RuCo intermetallic (Cm, #8), -3% uniaxial strain along [001]
functional: PET-OMat-S (machine-learned potential)
mean atomic volume: 12 Å³/atom

Pb6S5Se (C2/m, #12), +3% biaxial strain in the (001) plane
functional: r2SCAN
mean atomic volume: 28 Å³/atom

Ta2Mo2Ge3Si5 (Amm2)
functional: optB88-vdW
mean atomic volume: 15 Å³/atom

Fe4PtNi3 (Cmmm), -1% uniaxial strain along [010]
functional: PBE
mean atomic volume: 12 Å³/atom

CdHg5S6 (cadmium mercury sulfide) (Pm, #6), -1.5% biaxial strain in the (001) plane
functional: PET-OMat-S (machine-learned potential)
mean atomic volume: 26 Å³/atom

BaMgF4 (barium magnesium fluoride) (R-3m, #166)
functional: PBEsol
mean atomic volume: 15 Å³/atom
measured: BaMgF4 (Cmc21): volume 14.47 Å³/atom (150 K, diffraction)

BaCaMg4As4 (barium calcium magnesium arsenide) (P2/m, #10), -2.4% biaxial strain in the (001) plane
functional: LAK
mean atomic volume: 25 Å³/atom

YInB2N4 (Cm, #8), at 5 GPa
functional: PBE
mean atomic volume: 12 Å³/atom

InAlAsN (Pmm2, #25)
functional: PBE
mean atomic volume: 19 Å³/atom

AlTaO4 (aluminum tantalum oxide) (Cmmm, #65), +1% biaxial strain in the (100) plane
functional: PET-OMAD-S (machine-learned potential)
mean atomic volume: 11 Å³/atom
measured: unstrained AlTaO4 (C2/m): volume 11.73 Å³/atom (diffraction)

ThPt5 intermetallic (P6/mmm, #191)
functional: PBEsol
mean atomic volume: 18 Å³/atom

Ag
functional: PBE
mean atomic volume: 18 Å³/atom
measured: volume 17.05 Å³/atom (293 K, diffraction)

PbLaTi2O6 (lead lanthanum titanium oxide) (R32, #155)
functional: PBEsol
mean atomic volume: 12 Å³/atom

SrCaFeNbO6 (F-43m, #216), at 5 GPa
functional: PBE
mean atomic volume: 11 Å³/atom

SrHfO3 (strontium hafnium oxide) (Cmcm, #63)
functional: PBEsol
mean atomic volume: 14 Å³/atom

PbSi3C2Ge2 (P3m1, #156)
functional: GFN1-xTB (tight binding)
mean atomic volume: 17 Å³/atom